DFT results

formula	space group	functional	result	measured
Sr$_2$HfZrO$_6$ (strontium hafnium zirconium oxide)	No. 123	DFT (PBEsol)	ΔE$_f$ -3.4 eV per atom	-
LaScO3	P3m1	DFT (PBEsol)	V/N 14 Å³/atom	LaScO3 (Pnma): volume 13.31 Å³/atom (diffraction)